GGA-PBEsol run on InAlN2 (P3m1) finished: formation energy = -0.66 eV per atom
PET-MAD-S 1.6 (machine-learned potential) run on CsW2S6 (Fd-3m) finished: volume = 27.0 Å³ per atom
HSE06@PBE run on Tl2ZnZrS4 (C2/m), +3% biaxial strain in the (001) plane finished: calculated band gap = 1.60 eV
GGA-PBE run on rutile (TiO2) (remark: without LO-TO splitting) finished: highest zone-center phonon frequency = 769 cm⁻¹ [experiment: highest zone-centre phonon 826 cm⁻¹ (rutile, Raman-active B2g mode)]
GFN1-xTB (tight binding) run on 2H-WSSe, +2% biaxial strain in the (0001) plane (remark: doubtful: it relaxed to a cell whose proportions differ from the given one's by over 8%; without LO-TO splitting) finished: highest zone-center phonon frequency = 410 cm⁻¹ [experiment: WSSe (P3m1): highest zone-centre phonon 422 cm⁻¹ (film, 1 layer, 10 K, Raman)]
GGA-PBEsol run on Li2MgPb (P63/mmc) finished: shear modulus (Hill average) = 20.98 GPa, Young's modulus (Hill average) = 50.73 GPa, elastic constant C11 = 77.51 GPa, elastic constant C12 = 29.02 GPa, elastic constant C13 = 0.35 GPa, elastic constant C33 = 57.74 GPa
GGA-PBE run on Ge6S5Se (C2/m) finished: mean distance from the Ge site to its 6 nearest neighbours = 2.733 Å
GGA-PBE run on MgCoPCl (I-4m2) (remark: not the ground state) finished: formation energy = -0.40 eV per atom
r²SCAN run on Pb2HfSnO6 (Fm-3m) finished: formation energy = -2.22 eV per atom
optB88-vdW run on VNbO4 (Cmmm) finished: net magnetic moment = 0.30 μB per atom
rSCAN run on AlGaP2 (P-4m2), -2.25% uniaxial strain along [110] (remark: without LO-TO splitting) finished: highest zone-center phonon frequency = 443 cm⁻¹
GGA-PBEsol run on Hf3Ti3N4O6 (Cm), +2.4% biaxial strain in the (001) plane, other dimensions held finished: mean electron effective mass = 1.19 electron masses
GGA-PBEsol run on AuCu3Sn4 (P2/m), -1.5% uniaxial strain along [100] finished: lattice constant a = 5.059 Å, lattice constant b = 4.199 Å, lattice constant c = 7.253 Å, density = 9.295 g/cm³, mean distance to the nearest neighbour = 2.597 Å, shortest distance from Au to its first shell of neighbours = 2.529 Å
HSE run on ZnAl2P2I2 (Fmm2), C2 order with 100% unlike pairs finished: calculated band gap = 2.01 eV
optB88-vdW run on Au4Al5Ga3 (P-42m), P-42m order with 58% unlike pairs (remark: doubtful: it includes the strain energy of another functional's geometry) finished: energy relative to the P-43m order = 2.088 meV/atom
GGA-PBE run on Ge2N2O (Cmc21) finished: volume = 14.3 Å³ per atom [experiment: volume 13.68 Å³/atom (diffraction)]
r²SCAN run on CdSeMoO6, nanosheet, +1% biaxial strain in its plane finished: energy relative to the unstrained cell = 0.863 meV/atom, mean in-plane stress, positive in tension = 1.323 N/m
MACE-MPA-0 (machine-learned potential) run on GaPO4 (I-4) finished: formation energy = -2.31 eV per atom [experiment: GaPO4 (trigonal, P3121): formation enthalpy -1413 kJ/mol, or -2.441 eV/atom]
HSEsol run on Bi2O3 (Fdd2) finished: calculated smallest direct gap = 2.862 eV [experiment: Bi2O3 (β, tetragonal, P-421c): band gap 2.58 eV]
DFT-LDA run on B4 MgO, +2% biaxial strain in the (11-20) plane finished: hole mass (harmonic mean over directions) = 0.960 m_e
MACE-MPA-0 (machine-learned potential) run on K4Br3Cl (Im-3m) finished: volume = 31.9 Å³ per atom
DFT-LDA run on MnP-type NiSi (Pnma) finished: density of states within about 0.2 eV of the Fermi level = 0.260 states/eV per atom
GGA-PBEsol run on Sn3CdO4, nanosheet finished: mean distance to the nearest neighbour = 2.161 Å, height between the outermost atoms = 2.279 Å, lattice constant a = 4.186 Å, lattice constant b = 7.186 Å, mean distance from the Cd site to its 4 nearest neighbours = 2.180 Å
r²SCAN run on Sr3ZnV2O9 (P-3m1) finished: largest spin moment on one atom = 0.000 μB